Computed values

Formula & Symmetry & Case & Method & Remark & Result & measured \\
\hline
LaZrZn$_{6}$ & P-6m2 & - & PBEsol & - & B$_{0}$ 87 GPa & - \\
Ni$_{4}$CuAl$_{3}$ & P4/mmm & - & MACE-MPA-0 (machine-learned potential) & - & lowest ω$_{opt}$(Γ) (< 0 if imaginary) 106.2 cm^-1 & - \\
SrMgO$_{2}$ & R-3m & - & PET-OMat-S (machine-learned potential) & - & volume per atom 13 Å³ per atom & - \\
Rb$_{2}$Sr$_{2}$AsSb & P4mm & - & r2SCAN & without LO-TO splitting & highest Γ-point phonon frequency 148 cm^-1 & - \\
FeGa$_{2}$Se$_{4}$ & P-42m & - & r2SCAN & not the ground state; without LO-TO splitting & highest Γ-point phonon frequency 270 cm^-1 & - \\
ZrTiNb$_{2}$N$_{2}$ & Pm & - & r2SCAN & - & formation energy from the elements -1.2 eV/atom & - \\
LaAuOSe & P4/nmm & - & r2SCAN & - & volume per atom 20 Å³ per atom & - \\
Y$_{2}$PtAg & P4/mmm & - & PBEsol & - & lowest ω$_{opt}$(Γ) (< 0 if imaginary) 72.74 cm^-1; basal-plane ρ$_{e}$-ph at 300 K 22.14 micro-ohm cm; c-axis resistivity due to electron-phonon scattering at 300 K 23.99 micro-ohm cm; total EPC strength λ 0.593; conduction-electron mean free path at 300 K 4.572 nm & - \\
Pt$_{5}$Rh & P4/mmm & - & r2SCAN & - & electron-phonon resistivity at 300 K 14 micro-ohm cm & - \\
layered perovskite Rb$_{2}$MgF$_{4}$ & - & +3% uniaxial strain along [100] & HSE06 & - & theoretical E$_{g}$^dir 8.523 eV; E$_{strained}$ − E$_{unstrained}$ 2.809 meV per atom; uniaxial stress (+ tensile, − compressive) 1.754 GPa & - \\
TeO$_{2}$ & Fdd2 & -1% uniaxial strain along [010] & HSE06 & - & volume per atom 16 Å³ per atom & unstrained TeO2 (P41212): volume = 14.66 Å³/atom (diffraction) \\
YInH6 & R-3m & - & HSE12s & - & theoretical bandgap energy 0.0 eV & - \\
La4S2TeSeH4 & C2/m & +2.4% biaxial strain in the (001) plane & r2SCAN+D3(BJ)-ATM & - & E$_{strained}$ − E$_{unstrained}$ 11.14 meV per atom; average of the two in-plane principal stresses (tension taken as positive) 3.634 GPa & - \\
In$_{2}$PdNi & P4/mmm & on the lattice of Mg2PdNi & vdW-DF2 & doubtful: it relaxed to a cell whose proportions differ from the given one's by over 8%; without LO-TO splitting & highest Γ-point phonon frequency 223 cm^-1 & - \\
Na$_{2}$MgSnBr$_{6}$ & R3 & - & r2SCAN+SOC & - & formation energy from the elements -1.6 eV/atom & - \\
Sr$_{2}$Cu$_{3}$Ge & R-3m & - & rMS-RPBEl & - & D(E) averaged from about 0.2 eV below to about 0.2 eV above E$_{F}$ 0.448 states/eV per atom & - \\
MgAg$_{2}$SiS$_{4}$ & I-42m & - & HSE06 & - & θ$_{D}$^el 274.7 K & - \\
MgSnO$_{2}$ & I4mm & -0.5% biaxial strain in the (100) plane & LDA & - & E$_{strained}$ − E$_{unstrained}$ 0.196 meV per atom; average of the two in-plane principal stresses (tension taken as positive) -0.272 GPa & - \\
Rb5NaO2Te & P4/mmm & - & PBEsol & - & m$_{e}$* 0.35 m0 & - \\
Cd4HgZnTe6 & P3m1 & - & PBEsol & - & volume per atom 33 Å³ per atom & - \\
antifluorite K$_{2}$Te & - & +1.5% uniaxial strain along [001] & WC & - & E$_{strained}$ − E$_{unstrained}$ 0.616 meV per atom; uniaxial stress (+ tensile, − compressive) 0.297 GPa & - \\
AlGaTe5 & I-4 & - & PET-OMAD-S (machine-learned potential) & - & transverse sound velocity v$_{t}$ of the polycrystalline aggregate 1.910 km s⁻¹; θ$_{D}$^el 200.3 K & - \\
BaYCuSe$_{3}$ & Cmcm & -2% biaxial strain in the (001) plane & r2SCAN & - & volume per atom 25 Å³ per atom & - \\
MgHgZn$_{2}$Se$_{4}$ & R3m & - & r2SCAN-L & doubtful: it includes the strain energy of another functional's geometry & formation energy from the elements -0.8 eV/atom & - \\
NiAl$_{3}$ & C2/m & +1% uniaxial strain along [100] & PBEsol & - & lowest ω$_{opt}$(Γ) (< 0 if imaginary) 89.53 cm^-1 & - \\
ilmenite-type ZnTiO$_{3}$ & - & +2.25% uniaxial strain along [0001], other dimensions held & r2SCAN & - & E$_{strained}$ − E$_{unstrained}$ 4.292 meV per atom; uniaxial stress (+ tensile, − compressive) 5.855 GPa & - \\
C15 TiCr$_{2}$ & - & -0.5% uniaxial strain along [111] & AM05 & - & D(E) averaged from about 0.2 eV below to about 0.2 eV above E$_{F}$ 0.543 states/eV per atom & - \\
TiVTaC$_{3}$ & Imm2 & - & SevenNet-l3i5 (machine-learned potential) & - & lowest ω$_{opt}$(Γ) (< 0 if imaginary) 122.5 cm^-1 & - \\
Hf$_{2}$SiB$_{6}$ & P6/mmm & - & r2SCAN & - & formation energy from the elements -0.4 eV/atom & - \\
Cd$_{3}$Be$_{3}$S$_{2}$Se$_{4}$ & P3m1 & - & AM05 & - & theoretical E$_{g}$^dir 1.160 eV & - \\
YV$_{2}$Ga$_{2}$ & I4/mmm & at 10 GPa & LDA & - & D(E) averaged from about 0.2 eV below to about 0.2 eV above E$_{F}$ 0.935 states/eV per atom & - \\
Rb3BiSe4 & I-43m & - & BEEF-vdW & - & hole effective mass (harmonic mean over directions) 1.852 m0; second-order elastic constant C$_{11}$ 24.48 GPa; second-order elastic constant C$_{12}$ 4.02 GPa; second-order elastic constant C$_{44}$ -0.81 GPa & - \\